DFT results

Formula, Space group, System, Method, Remark, Result, observed
CuPt-ordered In0.5Al0.5P, "R3m, rhombohedral", -, optB88-vdW, -, theoretical band gap 1.34 eV, "In0.5Al0.5P (alloy, F-43m): smallest direct gap = 2.61 eV (film, 6e+17 carriers per cm³, p-type cladding layer in laser structure, photoreflectance)"
Ti2WNbSi4, "Pmm2, orthorhombic", -, LAK, -, N(E) within ~0.4 eV of EF 0.432 states/eV per atom, -
LuAuGe, P63mc, "(11-20) surface, 6.5 Å film", r2SCAN meta-GGA, doubtful: it includes the strain energy of another functional's geometry, surface energy σ 1.37 J m⁻², -
1T-PtSSe, -, "free-standing 2D crystal, 1 layer", PBE+D3(BJ), doubtful, conduction band minimum below the vacuum level 4.07 eV, -
ordered In0.5Ga0.5P0.5As0.5, "R3m, rhombohedral", "neutral antisite P on the Ga sublattice, 28-atom cell", PBE0@PBE, -, theoretical widest gap in the density of states around EF 1.105 eV; theoretical energy gap between occupied and unoccupied states 1.105 eV, -
Na2LiRh3O6, "C2/m, monoclinic", -, DFT (PBE), -, atomic volume 10.7 Å³ per atom, -
delta′-LiAl3(111), -, 11.6 Å film, DFT (PBEsol), -, surface energy σ 0.90 J m⁻², -
double perovskite Cs2AgSbCl6, Fm-3m, -, DFT (PBE), -, E_form -1.33 eV per atom, -
ZrN, -, "(10-10)-oriented slab, about 8 Å thick, with V for the outermost Zr", DFT (PBEsol), -, N(E) within ~0.2 eV of EF 0.612 states/eV per atom; spin polarization near the Fermi level 39.97 %; maximum site-projected spin moment 1.009 Bohr magnetons, -
SnSi2Ge3, Cmc21, -, GFN1-xTB (tight binding), -, bulk modulus K 76 GPa, -
Pd3PtHg2Te6, "C2/m, monoclinic", -, DFT (PBEsol), -, atomic volume 24.0 Å³ per atom, -
In2Ga3AlSbAs5, "Cm, monoclinic", -, DFT (PBEsol), -, E_form -0.21 eV per atom, -
NiRu, "R-3m, rhombohedral", -, DFT (PBE), -, N(E) within ~0.2 eV of EF 1.375 states/eV per atom; average Fermi velocity 3.576 10⁵ m/s, -
Ti2NbN3(001), "I4/mmm, tetragonal", 12.8 Å film, DFT (PBEsol), -, ⟨dNN⟩ 2.075 Å; extent of the slab's atomic coordinates along the surface normal 10.84 Å; minimum distance between any two atoms 2.003 Å, -
CsRbSnI6, "F-43m, cubic", "Ga atom occupying a Sn lattice site, 1 in 4", MACE-MPA-0 (machine-learned potential), -, substitution energy E_sub 0.51 eV, -
Al3NPAs, P3m1, "(11-20) surface, 5.5 Å film", DFT (PBEsol), -, valence band maximum below the vacuum level 5.24 eV, -
WMoC(001), "P2_12_12, orthorhombic", 12.0 Å film, PET-MAD-S 1.6 (machine-learned potential), -, surface energy σ 3.43 J m⁻², -
Mn3Ir, "P6_3/mmc, hexagonal", -, r2SCAN meta-GGA, -, atomic volume 11.4 Å³ per atom, -
Sr3Ge2As4, "P2_1/c, monoclinic", -, DFT (PBEsol), -, cell length a 7.596 Å; lattice parameter b 18.43 Å; c lattice constant 7.447 Å; β (conventional cell) 111.7 degrees, "a = 7.625, b = 18.514, c = 7.47 Å (diffraction structure determination, on the paper's own axes)"
ordered BiSbSe1.5Te1.5, "Cm, monoclinic", "neutral vacancy on the Se sublattice (site 2 of 3), 30-atom cell", r2SCAN+D3(BJ), -, average outward breathing displacement of the defect's nearest neighbours -0.112 Å; greatest distance moved by any host atom 0.594 Å, -
SrAg4AsSb, "R3m, rhombohedral", "neutral antisite As on the Sb sublattice, 28-atom cell, from the pure elements", r2SCAN meta-GGA, -, defect formation enthalpy ΔHf -0.17 eV, -
ordered AlSe0.5S0.5, -, "Br atom occupying a Se lattice site in a sheet, 1 in 9", HSE06 hybrid DFT, doubtful, net magnetic moment of the simulation cell (spin only) 1 Bohr magnetons, -
FeB(001), "Cmcm, orthorhombic", 5.9 Å film, DFT-LDA, -, N(E) within ~0.2 eV of EF 0.860 states/eV per atom; spin polarization near the Fermi level -56.83 %; maximum site-projected spin moment 1.532 Bohr magnetons, -
Cu, Fm-3m, "(001) surface, 10.7 Å film", LDA (VWN), doubtful, N(E) within ~0.2 eV of EF 0.330 states/eV per atom, -
CoB(001), "Pnma, orthorhombic", 3.9 Å film, r2SCAN meta-GGA, -, work function Φ 5.30 eV, -
CuPt-ordered In2AsSb, R3m, "(11-20) surface, 6.6 Å film", DFT-LDA, -, conduction band minimum below the vacuum level 4.81 eV, -
Zn5S2Se2Te, Imm2, "(100) surface, 8.0 Å film", r2SCAN meta-GGA, -, conduction band minimum below the vacuum level 3.48 eV, -
AuAg9In2, Cmmm, -, r2SCAN meta-GGA, -, atomic volume 18.0 Å³ per atom, -
GaBAl4N6, Cm, -, MACE-MPA-0 (machine-learned potential), -, E_form -1.10 eV per atom, -
ordered Cd0.5Zn0.5Al0.5Ga1.5O4, "R3m, rhombohedral", -, MACE-MPA-0 (machine-learned potential), -, isotropic shear modulus μ (Hill approximation) 64.41 GPa; E_VRH 170.5 GPa; highest Gamma-point phonon wavenumber of the calculated cell 717.6 1/cm; mixing enthalpy with respect to F-43m CdZnGa4O8 and F-43m CdZnAl4O8 4.652 meV per atom; polycrystalline Poisson's ratio ν (Hill average) 0.324; polycrystalline longitudinal sound velocity 6.529 km s⁻¹, -
ordered Ta3Sn0.5Ge0.5, "Pm-3, cubic", "As atom occupying a Ge lattice site, 1 in 4", DFT (PBEsol), -, cell length a 5.192 Å; ⟨d⟩ from the doped site to its 12 NNs 2.894 Å; relative variation of the volume per atom -0.122 %, -
InTe, "P6_3/mmc, hexagonal", "neutral vacancy on the Te sublattice, 32-atom cell, Te-rich", SevenNet-0+D3(BJ) (machine-learned potential), -, defect formation enthalpy ΔHf 1.65 eV, -